1. BST50 (space group Fm-3m, No. 225): PBEsol calculated E_gap 1.8 eV; vs experiment: Ba0.5Sr0.5TiO3 (alloy, Pm-3m): optical gap = 3.96 eV (film)
2. SnGeBi4Te8 (space group P-1, No. 2), ultrathin sheet, 2-layer-thick film: rVV10 calculated E_gap 0.6 eV
3. SnGeS3 (space group P2_1/c, No. 14): PBE0 calculated E_gap 2.7 eV; vs experiment: band gap = 2.23 eV
4. SrF2, (110) film, about 8 Å thick: optB88-vdW calculated E_gap 5.6 eV
5. Ag3PS4 (space group Pmn21), (100) surface, 3.8 Å film: PBE calculated E_gap 1.6 eV; vs experiment: bulk Ag3PS4 (Pmn21): band gap = 2.43 eV (powder, diffuse reflectance)
6. In2Te5 (space group Cmc21), sheet, 2 layers: PBE+D3 calculated E_gap 0.9 eV
7. corundum-type gallium oxide: PBE0@PBE calculated E_gap 4.8 eV; vs experiment: band gap = 5.1 eV (α, corundum)
8. In2Al3As5 (space group Imm2): PBEsol calculated E_gap 0.9 eV
9. SnSiO4 (space group Cmmm): HSE06@PBE calculated E_gap 3.7 eV
10. In3AlGaAs5 (space group Cm), (010) surface, 8.4 Å film: PBE0@PBE calculated E_gap 2.3 eV
11. chalcopyrite copper indium diselenide(110) (space group I-42d, No. 122), thickness t = 4.1 Å: PBEsol calculated E_gap 1.3 eV; vs experiment: bulk CuInSe2 (I-42d): band gap = 1.06 eV
12. BiSbS3 (space group R3m, No. 160): r2SCAN+D3(BJ) calculated E_gap 0.6 eV